DFT results

Compound, Space group, Case, Functional, Remark, Result, experiment
AcN, P63mc, -0.75% biaxial strain in the (0001) plane, DFT (r2SCAN), -, elastic strain energy 0.676 meV per atom; mean biaxial stress (tension positive) -0.565 GPa, -
MgZnO2, P4/mmm, under biaxial strain of +1.5% in the (001) plane, DFT-PBEsol, without LO-TO splitting, ω_max(Γ) 517 cm-1, -
B1 AlN, -, -, DFT (r2SCAN), -, atomic volume 8.2 Å3/atom, AlN (P63mc): volume = 10.43 Å³/atom (diffraction)
TaNbCN, R3m, +2.25% shear strain between [1-100] and [0001], DFT-PBE, -, density of states within about 0.2 eV of the Fermi energy 0.293 states/eV per atom; ⟨vF⟩ 7.626 10⁵ m/s; elastic strain energy 3.067 meV per atom; shear stress τ 3.945 GPa, -
Bi4Ti3O12, C2/m, -, DFT (r2SCAN), -, theoretical band-gap energy 2.16 eV, Bi4Ti3O12 (phase not stated): band gap = 3.1 eV
Cd5ZnSe6, C2/m, -, DFT (r2SCAN), -, theoretical density 6.696 g/cm³; average nearest-neighbour interatomic distance 2.683 Å; length of lattice vector a 20.82 Å; unit-cell edge length b 4.007 Å; unit-cell edge length c 6.935 Å; conventional unit cell angle β 109.2 °, -
MnF2, -, ultrathin sheet, PBEsol+U, -, VBM depth below vacuum 7.03 eV, -
L12 AuCu3, Pm-3m, +1% uniaxial strain along [001], DFT (r2SCAN), -, density of states within about 0.2 eV of the Fermi energy 0.289 states/eV per atom; ⟨vF⟩ 8.980 10⁵ m/s; elastic strain energy 0.126 meV per atom; uniaxial stress (tension positive) 0.777 GPa, -
3C-SiC, -, under biaxial strain of +4.5% in the (001) plane, DFT-PBEsol, -, elastic strain energy 51.11 meV per atom; mean biaxial stress (tension positive) 16.66 GPa, -
Ca3Cu3SbPAs, P-6, -, DFT-PBEsol, -, E_f -0.68 eV atom⁻¹, -
cubic CsPbF3, Pm-3m, -, hybrid DFT (HSE06), -, theoretical lowest direct bandgap 3.998 eV, -
ZrTi3Si4, Pm, -, DFT-PBE, -, E_f -0.79 eV atom⁻¹, -